At the PET-MAD-S 1.6 (machine-learned potential) level, RbKZrF6 (space group P312) shows an atomic volume of 20.8 Å3/atom.

According to r2SCAN meta-GGA, MgSc2GeN4 (space group I-42m) has a conduction-band effective mass of 0.43 m_0.

At the PET-OMat-S+D3(BJ) (machine-learned potential) level, CdO (space group R3m) (-1% uniaxial strain along [0001]) shows an atomic volume of 16.7 Å3/atom. In experiments on unstrained CdO (Fm-3m), the volume is 12.94 Å³/atom (diffraction).

At the TASK level, Au2ZnSiS4 (space group Pmn21) (-2.4% biaxial strain in the (001) plane) shows a theoretical direct band gap of 2.621 eV.

According to evGW0@r²SCAN, In3Al2As5 (space group R3m) (ε_[0001] = +4.5%, uniaxial) has a theoretical direct band gap of 0.634 eV.

At the HSE06 hybrid DFT level, BaSrCu2P2 (space group P-3m1) shows a shear modulus (VRH average) of 46.10 GPa, an isotropic Young's modulus in the Voigt–Reuss–Hill (VRH) scheme of 111.5 GPa, a C11 of 141.6 GPa, a C12 of 31.40 GPa, a C13 of 32.41 GPa and a C33 of 105.2 GPa.

At the HSE06 hybrid DFT level, Ti4GaSi (space group I422) shows a N(E) within ~0.2 eV of EF of 0.459 states/eV per atom, a shear modulus (VRH average) of 99.46 GPa, an isotropic Young's modulus in the Voigt–Reuss–Hill (VRH) scheme of 242.5 GPa, a C11 of 241.7 GPa, a C12 of 106.0 GPa and a C13 of 73.95 GPa.

At the r²SCAN-L level, Pt3TeS3Se2 (space group Cm) shows a N(E) within ~0.2 eV of EF of 0.125 states/eV per atom.

At the MACE-MPA-0 (machine-learned potential) level, Zr2NiSn (space group P21/m) shows a formation energy per atom of -0.45 eV atom⁻¹.

At the HISS level, CdInGaSe2Te2 (space group C2) (at 2 GPa) shows a theoretical direct band gap of 2.171 eV.

At the N12 level, CaAuZn2Sn (space group Fmm2) shows an atomic volume of 20.9 Å3/atom.

According to DFT (PBEsol), Ti2AuNiAl2 (space group P-6m2) has an electron-phonon resistivity at 300 K of 48.1 uOhm cm.

According to DD-RSH-CAM, Li2TiN2 (space group P-3m1) (+1.2% uniaxial strain along [1-100]) has a theoretical direct band gap of 2.946 eV.

At the PET-OMAD-S (machine-learned potential) level, Ru3Pt (space group Pm-3m) shows an atomic volume of 13.7 Å3/atom.

At the DFT (PBEsol) level, WH (space group P63/mmc) (-1.5% biaxial strain in the (0001) plane) shows a N(E) within ~0.2 eV of EF of 0.339 states/eV per atom, an avg. Fermi velocity vF of 4.848 10⁵ m/s, an E(ε) − E(0) of 7.605 meV per atom and a mean in-plane stress (negative in compression) of -9.105 GPa.

At the HSE06 hybrid DFT level, YMnNiGe2 (space group F222) (remark: doubtful) shows a highest Gamma-point phonon wavenumber of the calculated cell of 293.1 1/cm.

At the MVS level, Mg2Hg2SeTe3 (space group P3m1) (on the lattice of Cd2Hg2SeTe3) shows a theoretical band gap of 1.06 eV.

According to r2SCAN meta-GGA, TiCo3Ga4 (space group P4/mmm) (using the MnCo3Ga4 cell parameters) has a theoretical band gap of 0.00 eV.

At the r2SCAN meta-GGA level, delafossite AgAlO2 (space group R-3m) (under +4.5% shear between [0001] and [11-20]) (remark: without LO-TO splitting) shows an ω_max(Γ) of 711 1/cm. Measurements on unstrained AgAlO2 (3-layer polytype, R-3m) find a highest zone-centre phonon of 711 cm⁻¹ (powder, Raman).

At the DFT (PBEsol) level, BeZnSi2Sb3P (space group P1) (remark: doubtful) shows a ⟨ε∞⟩ of 14.61 and a mean long-wavelength refractive index of 3.822.

According to r²SCAN+D3(BJ), BeHF (space group I212121) ((100) in-plane biaxial strain of -3%) has a theoretical band gap of 7.32 eV.

At the DFT (PBEsol) level, CuGe2P3 (space group Imm2) (using the CuGe2As3 cell parameters) shows a N(E) within ~0.2 eV of EF of 0.112 states/eV per atom.

At the rev-vdW-DF2 level, Ba2O2Te (space group C2/m) shows an atomic volume of 25.7 Å3/atom.

According to r²SCAN+rVV10, PbSc2RuO6 (space group R3) ((0001) in-plane biaxial strain of +2%) has an atomic volume of 12.8 Å3/atom.